Simulation summary

ordered PbSi₁.₅Ge₁.₅C in Imm2, same cell size and shape as Sn₂Si₃C₂Ge₃ by PBE => calculated E_gap 0.00 eV
ordered Ga₀.₅Al₁.₅O₃ in Cm, ε_[100] = +2%, uniaxial by PET-MAD-S 1.6+D3(BJ) (machine-learned potential) => cell volume per atom 9.7 A^3/atom
titanium orthosilicate in F-43m, sheared by +1.2% between the [110] and [001] axes by r2SCAN (remark: doubtful) => hole eff. mass (directional harmonic avg.) 1.661 mₑ
boron subphosphide in R-3m, under 4.5 GPa by PBE => a 5.953 angstrom, lattice constant c 11.75 angstrom, ρ_calc 2.647 g/cm^3, average nearest-neighbor distance ⟨d_NN⟩ 1.755 angstrom, min. B–1NN distance 1.724 angstrom, largest B–ligand distance in the first coordination shell 1.902 angstrom [experiment: B6P (rhombohedral, R-3m) at ambient pressure: a = 5.99, c = 11.84 Å; B6P (boron carbide type, R-3m) at ambient pressure: density = 2.599 g/cm³ (300 K, pycnometric)]
ordered Cd₀.₅Hg₀.₅Se in P3m1, ε_[1-100] = +1.2%, uniaxial by PET-OMAD-S (machine-learned potential) (remark: without LO-TO splitting) => ω_max(Γ) 179 1/cm
SnMgO₂, two-dimensional crystal by PBE (remark: doubtful) => CBM depth below vacuum 1.26 eV
anatase-type zirconia by MACE-MPA-0 (machine-learned potential) => cell volume per atom 15.0 A^3/atom [experiment: ZrO2 (P21/c): volume = 11.74 Å³/atom (diffraction)]
Hf4NiGa5 in P4/m by PBE => calculated E_g sampled on the k-grid (possibly larger than the full-zone gap, set to 0 when less than 0.1 eV) 0.00 eV
CrFeO3 in R3c by vdW-DF-cx => formation energy per atom -1.82 eV/atom
LiCuZr₄Sb₆ in I-42m by PBEsol => cell volume per atom 21.8 A^3/atom
Cd5Se4Te in I-4m2 by PBEsol => ρ_calc 5.683 g/cm^3, average nearest-neighbor distance ⟨d_NN⟩ 2.660 angstrom, a 4.379 angstrom, lattice constant c 30.65 angstrom, mean distance between the cadmium site and the 4 closest atoms 2.673 angstrom
ordered ZrSe₀.₅Te₁.₅ in Pm, same cell size and shape as Mo₂SeTe₃ by LDA => N(E) within ~0.4 eV of E_F 0.464 states/eV per atom
TiMoN2 in P4/mmm by PBEsol => formation energy per atom -1.10 eV/atom
FeRhPtAl in Pmmm by r2SCAN => magnetic moment 0.98 Bohr magnetons per atom
ditantalum silicide in I4/mcm, (100) in-plane biaxial strain of +2% by r2SCAN => cell volume per atom 16.4 A^3/atom
Ta₃CoPt₂Al₃ in P-62c by PBE => largest single-site spin moment (m_max) 0.000 μ_B